Q: What does GW (G0W0@PBEsol) give for AlN?
A: The theoretical smallest valence-to-conduction band gap at the same k-point is 5.764 eV.
In experiments on it, the band gap is 6.2 eV (wurtzite, 300 K, direct).

Q: What does r2SCANh give for Zn₂CaAs₂ in P3̄m1?
A: The theoretical smallest valence-to-conduction band gap at the same k-point is 1.475 eV.

Q: What does DFT (LDA) give for GaSrGeH in P3m1 ((0001) in-plane biaxial strain of +1.5%) (remark: doubtful: the gap is so narrow that the bands may be crossed or inverted)?
A: The theoretical smallest valence-to-conduction band gap at the same k-point is 0.046 eV.

Task: estimate the HSE06@PBE result for nitratine (NaNO3) in R-3c (at 7.5 GPa).
Answer: theoretical smallest valence-to-conduction band gap at the same k-point 5.644 eV

Task: estimate the DFT-PBEsol result for SrMg2Sb2 in P-3m1.
Answer: theoretical smallest valence-to-conduction band gap at the same k-point 1.511 eV

Task: estimate the TASK result for BiPdY in F4̄3m (in the YNiBi lattice).
Answer: theoretical smallest valence-to-conduction band gap at the same k-point 1.349 eV
Experimentally, unstrained BiPdY (F-43m) has a band gap of 0.1 eV (4.6 K, scanning tunnelling spectroscopy).

Task: estimate the DFT-PBEsol result for BAl2As3 in P3m1.
Answer: theoretical smallest valence-to-conduction band gap at the same k-point 0.382 eV

Task: estimate the HSE06@PBE result for LaRbO₂ in R3̄m.
Answer: theoretical smallest valence-to-conduction band gap at the same k-point 4.929 eV

Task: estimate the DFT-PBE result for Sc3AlN4 in I4/mmm (+1% biaxial strain in the (001) plane, other dimensions held).
Answer: theoretical smallest valence-to-conduction band gap at the same k-point 0.360 eV

Q: What does DFT-HSE06 give for CuAu-ordered Ga₀.₅Al₀.₅As ((110) in-plane biaxial strain of -1.2%)?
A: The theoretical smallest valence-to-conduction band gap at the same k-point is 1.914 eV.

Q: What does DFT (LDA) give for 6H-SiC in P63mc (started as P63mc)?
A: The theoretical smallest valence-to-conduction band gap at the same k-point is 3.097 eV.
Experiment gives SiC (cubic, F-43m) a smallest direct gap of 6.0 eV (300 K).

Q: What does HSE06@PBE give for zinc-blende BeSe in F-43m (at 12 GPa)?
A: The theoretical smallest valence-to-conduction band gap at the same k-point is 5.997 eV.
Experimentally, BeSe (zincblende, F-43m) at ambient pressure has a smallest direct gap of 5.5 eV (direct gap at zone centre).

Task: estimate the GW (G0W0@PBE) result for antifluorite Li₂S in Fm3̄m.
Answer: theoretical smallest valence-to-conduction band gap at the same k-point 6.162 eV

Task: estimate the DFT-PBEsol result for Li3Sb in Fm-3m (-0.8% uniaxial strain along [110]).
Answer: theoretical smallest valence-to-conduction band gap at the same k-point 2.444 eV
In experiments on Li3Sb (Fm-3m), the smallest direct gap is 3.1 eV (film, optical).

Task: estimate the optB86b-vdW result for Al₂BP₃ in I4̄m2 (uniaxial [100] strain of -0.5%).
Answer: theoretical smallest valence-to-conduction band gap at the same k-point 0.984 eV

Q: What does r2SCAN0 give for ordered Sn₀.₂₅Si₀.₇₅ in Fmm2?
A: The theoretical smallest valence-to-conduction band gap at the same k-point is 1.651 eV.

Task: estimate the DFT-PBE result for GaAs.
Answer: theoretical smallest valence-to-conduction band gap at the same k-point 0.377 eV
Experimentally, it has a band gap of 1.42 eV (300 K).

Task: estimate the r2SCANh result for Na2HgI4 in P-42m.
Answer: theoretical smallest valence-to-conduction band gap at the same k-point 2.918 eV

Task: estimate the HSE06@PBE result for β-cristobalite SiO₂ in I4̄2d.
Answer: theoretical smallest valence-to-conduction band gap at the same k-point 7.628 eV
Experimentally, SiO2 (P42/mnm) has an optical gap of 8.75 eV (single crystal, 290 K, optical absorption threshold).

Task: estimate the DFT-r2SCAN result for NaCl.
Answer: theoretical smallest valence-to-conduction band gap at the same k-point 6.073 eV
In experiments on it, the band gap is 9.0 eV.

Q: What does DFT (LDA) give for AlYN₂ in P3m1 ((0001) in-plane biaxial strain of -3%)?
A: The theoretical smallest valence-to-conduction band gap at the same k-point is 2.480 eV.

Q: What does DFT-HSE06 give for ordered Sc₀.₅In₀.₅N in P4̄m2?
A: The theoretical smallest valence-to-conduction band gap at the same k-point is 3.030 eV.

Task: estimate the GLLB-SC result for ordered Cd₀.₅Zn₀.₅S in P4̄m2.
Answer: theoretical smallest valence-to-conduction band gap at the same k-point 2.811 eV

Task: estimate the DFT-r2SCAN result for rhombohedral NaN₃.
Answer: theoretical smallest valence-to-conduction band gap at the same k-point 4.875 eV